Formula  Symmetry  Method  Volume [Å³/atom]  measured
HgSb2O6  P-31m  HSE  13.3  -
potassium indium sulfide (KIn2S3)  P-3m1  r²SCAN+rVV10  23.0  -
K2NbO3(OH)  P21  r²SCAN  13.3  -
BeB2 (beryllium diboride)  P6_3/mmc  r²SCAN  6.5  -
arsenopyrite-type RuSbTe  P2_1/c  optB86b-vdW  22.3  -
potassium mercury arsenide (K4HgAs2)  R-3m  r²SCAN+rVV10  37.2  volume 37.93 Å³/atom (diffraction)
PdPtGe2Se2  P2_1  r²SCAN+rVV10  18.4  -
Hg3O(BF4)F3  P3  r²SCAN+rVV10  18.7  -
Zr2NiP2  P63/mmc  r²SCAN  16.1  -
KBe4As3  P4/mmm  r²SCAN  17.4  -
NaBeF3 (sodium trifluoroberyllate)  I-4  r²SCAN+rVV10  15.6  -
La3ScO  Pm-3m  r²SCAN  27.0  -